We ran HSE on TiMo(PO$_{4}$)$_{3}$ (R$\bar{3}$) and found that its calculated band gap is 1.6 eV.
When As2S5 (P21/c) is calculated with r²SCAN, the net magnetic moment is 0.0 μB/atom.
When La3BiO7 (Cmcm) is calculated with Boltzmann equation in r2SCAN, the share of the lattice thermal conductivity that is tunnelling between modes at 300 K by the Boltzmann equation in r2SCAN is 14.86 %, the ratio of the best direction's lattice thermal conductivity to the worst's at 300 K by the Boltzmann equation in r2SCAN is 1.69, the lattice thermal conductivity in its worst direction at 300 K by the Boltzmann equation in r2SCAN is 2.43 W/(m K), the mean width of the phonons, as a share of their frequency, at 300 K by the Boltzmann equation in r2SCAN is 4.53 % and the mean lattice thermal conductivity at 300 K by the Boltzmann equation in r2SCAN is 3.19 W/(m K).
When D019 Mg$_{3}$Sn is calculated with r²SCAN, the formation energy is -0.1 eV/atom.
We ran r²SCAN on Y6C3Te2 (C2/m) and found that its shear modulus is 48 GPa and its Young's modulus is 119 GPa.
We ran HSE on BaMn$_{2}$Sb$_{2}$ (I4/mmm) and found that its calculated band gap is 0.8 eV. Experimentally, it has a band gap of 0.41 eV (tetragonal ThCr2Si2-type, four-probe electrical resistivity).
When the (101) surface of BaInGeF (P4/nmm) is calculated with r²SCAN, the work function is 3.7 eV.
When Zn$_{3}$BeTe$_{4}$ (P$\bar{4}$3m) is calculated with phonons at Γ and the response to a field (r2SCAN+rVV10), the static permittivity, as AMSET was given it is 9.8 and the polar phonon's effective energy is 28 meV.
When Y$_{4}$Te$_{7}$ (P$\bar{4}$2m) is calculated with r2SCAN+rVV10, the shear modulus is 32 GPa and the Young's modulus is 82 GPa.
When CuRuO$_{4}$ (P2/c) is calculated with r²SCAN, the volume is 10 Å³/atom.
When the (11-20) surface of ScAlO3 (P63cm) is calculated with r²SCAN, the surface energy is 1.2 J/m2.
When TiFeAs (Pnma) is calculated with r²SCAN, the volume is 14 Å³/atom.
We ran r2SCAN+rVV10 on the (201) surface of Zr2Nb2C3 (C2/m) and found that its surface energy is 2.6 J/m2.
When ScAgAl$_{2}$ (P4/mmm) is calculated with r²SCAN, the density is 4.87 g/cm³, the energy above competing phases is 57 meV/atom, the cohesive energy is 3.87 eV/atom and the states at Fermi level is 0.42 per eV per atom.
When Zr$_{9}$Cr$_{4}$Fe (P6$_{3}$/mmc) is calculated with r²SCAN, the volume is 20 Å³/atom.
When LiRhAl$_{3}$ (Cmcm) is calculated with r2SCAN+rVV10, the density is 4.59 g/cm³, the energy above competing phases is 9 meV/atom, the cohesive energy is 4.33 eV/atom and the states at Fermi level is 0.23 per eV per atom.
When A-site-ordered spinel LiInCr$_{4}$S$_{8}$ is calculated with r²SCAN, the shear modulus is 35 GPa and the Young's modulus is 92 GPa.
When BaHgS$_{2}$ (Pmc2$_{1}$) is calculated with r2SCAN+rVV10, the shear modulus is 20 GPa and the Young's modulus is 51 GPa.
We ran r2SCAN+rVV10 on Bi$_{2}$In$_{3}$S$_{7}$ (Cmc2$_{1}$) and found that its shear modulus is 16 GPa and its Young's modulus is 44 GPa.
When Fe$_{2}$TiO$_{5}$ (C2/c) is calculated with r²SCAN, the volume is 10 Å³/atom. In the lab, it shows a volume of 10.43 Å³/atom (diffraction).
When Bi$_{14}$MoO$_{24}$ (P1) (gap: HSE06, wavelength: 589, thickness: 500) is calculated with r²SCAN, the calculated Kane energy of the transition across the least direct gap is 0.03 eV.
When Li4Co3Sn3Sb2O16 (Cm) is calculated with r2SCAN+rVV10, calibrated, the isomer shift of ¹²¹Sb is 7.20 mm/s.
When MgSb$_{2}$O$_{6}$ (P4$_{2}$/mnm) is calculated with r²SCAN, the lattice thermal conductivity in its best direction at 300 K by the Boltzmann equation in r2SCAN is 33.09 W/(m K).
We ran r²SCAN on MnCo$_{5}$Al$_{4}$ (P4/mmm) and found that its density is 6.65 g/cm³, its energy above competing phases is 16 meV/atom, its cohesive energy is 4.57 eV/atom and its states at Fermi level is 0.26 per eV per atom.
We ran r²SCAN on Zr$_{3}$WN$_{6}$ (I2$_{1}$3) and found that its net magnetic moment is 0.0 μB/atom.
When Sr5(PO4)3F (P63/m) is calculated with r²SCAN, the density-of-states mass of the electrons is 0.49 mₑ, the density-of-states mass of the holes is 13.12 mₑ, the electrons' least distance to the next band, among the states near their edge is 1.15 eV, the electron mass in the lightest direction is 0.49 mₑ, the electron mass in the heaviest direction is 0.50 mₑ and the distance from the electrons' edge to the other spin's is 0.00 eV.
When LiV$_{4}$O$_{10}$ (P1) is calculated with r2SCAN+U (remark: the magnetic order is undecided), the largest atomic moment is 0.66 μB, the magnetisation is 0.00 T and the lead of parallel spins over the best other order is -1 meV per magnetic atom.
We ran HSE on chalcopyrite LiGaTe$_{2}$ (I$\bar{4}$2d) and found that its calculated least direct gap is 2.56 eV and its calculated band gap with spin-orbit coupling is 2.21 eV. In the lab, it shows a band gap of 2.41 eV and a band gap of 2.31 eV (chalcopyrite).
When antifluorite Sr$_{2}$Si is calculated with HSE, the calculated least direct gap is 0.77 eV.
When BaMn$_{2}$Ge$_{2}$ (I4/mmm) is calculated with r²SCAN, the density is 5.94 g/cm³, the energy above competing phases is -61 meV/atom, the cohesive energy is 3.74 eV/atom and the states at Fermi level is 0.17 per eV per atom.
We ran GGA-PBEsol on YHf$_{3}$N$_{4}$ (R$\bar{3}$m) and found that its calculated band gap is 0.0 eV.
We ran Boltzmann equation in r2SCAN+rVV10 on InSiTe$_{3}$ (P$\bar{3}$1m) and found that its share of the lattice thermal conductivity that is tunnelling between modes at 300 K by the Boltzmann equation in r2SCAN is 5.27 %, its ratio of the best direction's lattice thermal conductivity to the worst's at 300 K by the Boltzmann equation in r2SCAN is 2.75, its lattice thermal conductivity in its worst direction at 300 K by the Boltzmann equation in r2SCAN is 0.90 W/(m K), its mean width of the phonons, as a share of their frequency, at 300 K by the Boltzmann equation in r2SCAN is 2.23 % and its mean lattice thermal conductivity in r2SCAN with dispersion forces at 300 K is 1.95 W/(m K). As measured, InSiTe3 (P-3) has a thermal conductivity of 0.75 W/(m K) (polycrystal, 95% dense, 295 K, laser flash).